* ordered Mg0.2Zn0.8O (R3m), under biaxial strain of +0.5% in the (0001) plane: PBEsol0 computed E_g^dir 3.302 eV; vs experimental value: Mg0.2Zn0.8O (alloy, Fm-3m): smallest direct gap = 4.73 eV (film, abstract says band gap)
* rutile germanium oxide (P42/mnm): GW (G₀W₀@PBE) computed E_g^dir 4.051 eV; vs experimental value: optical gap = 5.35 eV (rutile, direct-allowed transition)
* TiMg2SiO6 (R3), under biaxial strain of +1.6% in the (10-10) plane: HSE06 computed E_g^dir 5.170 eV
* cadmium gallium oxide spinel: r2SCAN computed E_g^dir 2.410 eV; vs experimental value: band gap = 3.5 eV (powder, diffuse reflectance)
* GeSnO3 (Amm2), pressurized to 5 GPa: AM05 computed E_g^dir 2.562 eV
* Pb5CdTe6 (C2/m): HSE06@PBE computed E_g^dir 1.253 eV
* ordered Na0.8Li0.2F (I4/mmm): HSEsol computed E_g^dir 8.141 eV
* LiAuI4 (P21/c), +1.5% biaxial strain in the (001) plane: HSE06@PBE computed E_g^dir 1.124 eV
* SnPt2S6 (P-3m1), +1% biaxial strain in the (0001) plane: HSE06 computed E_g^dir 1.641 eV
* Al2BiLaO6 (R32): PBEsol computed E_g^dir 2.713 eV
* ZnTiO3 (C2/m): PBE+D3(BJ) computed E_g^dir 2.990 eV; vs experimental value: ZnTiO3 (R-3): band gap = 3.06 eV
* Hf2N2O (C2/c), under biaxial strain of -2% in the (001) plane: HSE06 computed E_g^dir 3.285 eV
* Sr2H2ClBr (P4mm), [110], [001] shear strain component = +4.5%: HSE06 computed E_g^dir 4.963 eV
* rock-salt NaBr (Fm-3m), -2.4% biaxial strain in the (001) plane: HSE06@PBE computed E_g^dir 5.418 eV; vs experimental value: unstrained NaBr (NaCl structure, Fm-3m): band gap = 7.5 eV
* CuSb4AlTe8 (C2/m): PBE0 computed E_g^dir 0.164 eV
* Cd2MgTe3 (I-4m2): HSE06@PBE computed E_g^dir 1.793 eV
* InGa3Se4 (Cm), -1.6% biaxial strain in the (100) plane: HSE06@PBE computed E_g^dir 1.819 eV
* β-SbO2 (C2/c), +1.6% uniaxial strain along [001]: HSE06@PBE computed E_g^dir 3.391 eV; vs experimental value: unstrained SbO2 (Pna21): band gap = 3.26 eV (powder, UV-vis absorption at room temperature)
* ordered Ga0.5In0.5Sb (P3m1): B3PW91 (remark: doubtful: the run may have ended in a false, metastable or unconverged electronic or spin state) computed E_g^dir 0.511 eV; vs experimental value: Ga0.5In0.5Sb (alloy, F-43m): band gap = 0.34 eV
* LaNaPI (P4/mmm): HSE06 computed E_g^dir 0.709 eV
* hexagonal Ge2Bi2Te5 (P-3m1), under biaxial strain of -0.5% in the (0001) plane: r2SCAN+rVV10 computed E_g^dir 0.796 eV
* cadmium pyroantimonate (Fd-3m): PBE computed E_g^dir 0.711 eV
* Mg3Se2Te (P3m1), under biaxial strain of -1.5% in the (0001) plane: WC computed E_g^dir 1.613 eV
* Tl2ZnZrS4 (C2/m): PBE computed E_g^dir 1.100 eV
* ZnCdMgS3 (P3m1), under biaxial strain of +2.4% in the (0001) plane: HSE06@PBE computed E_g^dir 2.514 eV
* ordered Sn0.5Ge0.5O2 (Pmn21), [001], [100] shear strain component = +3.38%: HSE06@PBE computed E_g^dir 2.361 eV
* CdBaF4 (R-3m): HSE06@PBE computed E_g^dir 6.494 eV
* ordered Sc0.75Al0.25N (C2/m), under biaxial strain of -0.8% in the (001) plane: HSE06 computed E_g^dir 2.518 eV
* normal spinel Mg2TiO4 (Fd-3m), at 10 GPa: GLLB-SC computed E_g^dir 7.333 eV
* ZnCdMg4O6 (P2/m), pressurized to 16 GPa: PBEsol+D3 computed E_g^dir 3.030 eV
* ordered In0.5Ga0.5S (P-6m2): GW (G₀W₀@PBE) computed E_g^dir 1.777 eV
* Cu2CdTiTe4 (I-42m): PBEsol computed E_g^dir 0.392 eV